FeB-type TiB by r²SCAN => volume 10.6 Å³/atom [observed: volume 10.67 Å³/atom (diffraction)]
AlB2-type ThSi2 by B3LYP => volume 21.1 Å³/atom [observed: volume 20.38 Å³/atom (diffraction)]
Na2Ti2As2O (I4/mmm) by PBE0 => volume 17.9 Å³/atom
AlB2-type CrB2 (P6/mmm) by revTPSS => longitudinal speed of sound 10.1 km/s, transverse speed of sound 6.24 km/s, Debye temperature 1040 K [observed: Debye temperature 726 K]
langasite-type Ca3Ga3TaSi2O14 by RPBE => formation energy -2.49 eV/atom
yttrium iron garnet (Y3Fe5O12) by LAK => formation energy -2.65 eV/atom [observed: formation enthalpy -4980 kJ/mol (cubic garnet, powder, 298 K, oxide melt drop solution calorimetry)]
CoTa2O6 (P42/mnm) by BLYP => lattice constant a 4.842 Å, lattice constant c 9.238 Å [observed: a = 4.73, c = 9.16 Å (trirutile)]
niobium selenide NbSe3 (P21/m) by LDA, Reuss's bound, as under hydrostatic pressure => bulk modulus 46 GPa
CoP3 (Im-3) by revPBE+D3 => isotropic shear modulus 126 GPa, isotropic Young's modulus 303 GPa, isotropic Poisson's ratio 0.203, elastic constant C11 352 GPa, elastic constant C12 79.0 GPa, elastic constant C13 79.0 GPa
WOCl4 (I4) by BEEF-vdW => formation energy -1.32 eV/atom [observed: formation enthalpy -161.7 kcal/mol]
ω-WB2 by HSE => lattice constant a 3.007 Å, lattice constant c 13.884 Å [observed: a = 2.984, c = 13.886 Å (polycrystal, powder XRD)]
NaClO3 (P213) by LAK => bulk modulus 39 GPa [observed: bulk modulus 25.89 GPa (cubic, 298 K, adiabatic, from single-crystal constants, resonance)]
Magnéli phase Ti4O7 by optB88-vdW => magnetic moment 0.07 μB/atom
CdCl2-type MnCl2 by rVV10 (remark: in its own antiferromagnetic order) => magnetic moment 0.00 μB/atom
pyrochlore KOs2O6 by r2SCAN+D4 (remark: in its own antiferromagnetic order) => magnetic moment 0.00 μB/atom
D03 Fe3Ga by LDA => bulk modulus 216 GPa
tetragonal zircon BiVO4 (I41/amd) by MS2 => elastic constant C33 288 GPa, elastic constant C44 37.9 GPa, elastic constant C66 11.3 GPa
Cs2AgInCl6 double perovskite (Fm-3m) by HSE => lattice constant a 10.606 Å [observed: a = 10.481 Å (cubic double perovskite (elpasolite), powder XRD)]
Heusler Ru2HfSn by LDA => volume 15.8 Å³/atom
nickel sulfide Ni3S4 (Fd-3m) by HSEsol => volume 15.1 Å³/atom [observed: volume 16.05 Å³/atom (diffraction)]
2H-WSe2 by HSE => calculated band gap 1.96 eV [observed: band gap 1.2 eV (indirect)]
perite (PbBiO2Cl) by RPBE => lattice constant a 5.802 Å, lattice constant b 13.178 Å, lattice constant c 5.724 Å [observed: a = 5.627, b = 12.425, c = 5.575 Å (diffraction, on the paper's own axes)]
nickel tantalum oxide NiTa2O6 (P42/mnm) by B3LYP => calculated band gap 4.63 eV
titanium aluminum carbide Ti3AlC2 (P63/mmc) by PBE+D3 => bulk modulus 171 GPa [observed: bulk modulus 165 GPa (sound velocities)]
thallium gallium telluride TlGaTe2 (I4/mcm) by HSE => calculated band gap 1.01 eV [observed: band gap 0.84 eV (thermal gap from electrical transport)]
α-MoSi2 (I4/mmm) by OFR2 => formation energy -0.45 eV/atom [observed: formation enthalpy -131.4 kJ/mol (298 K)]
lanthanum ruthenium phosphide LaRu4P12 (Im-3) by HSE => lattice constant a 8.033 Å [observed: a = 8.06 Å (powder)]
Yb (Fm-3m) by optB88-vdW => volume 33.5 Å³/atom [observed: Yb (P63/mmc): volume 41.63 Å³/atom (diffraction)]
δ-HfN by RPBE => longitudinal speed of sound 5.77 km/s, transverse speed of sound 3.29 km/s, Debye temperature 471 K [observed: Debye temperature 421 K (B1, calorimetric, computed per mole of metal atoms, not per mole of all atoms, low-temperature specific heat)]
Hf-Au compound HfAu3 (Pmmn) by LDA => volume 17.1 Å³/atom
Na2ZnSn2S6 (Fdd2) by vdW-DF3-opt2 => formation energy -0.74 eV/atom
marcasite FeTe2 (Pnnm) by r2SCAN+rVV10 => formation energy -0.10 eV/atom [observed: formation enthalpy -17.2 kcal/mol (298 K)]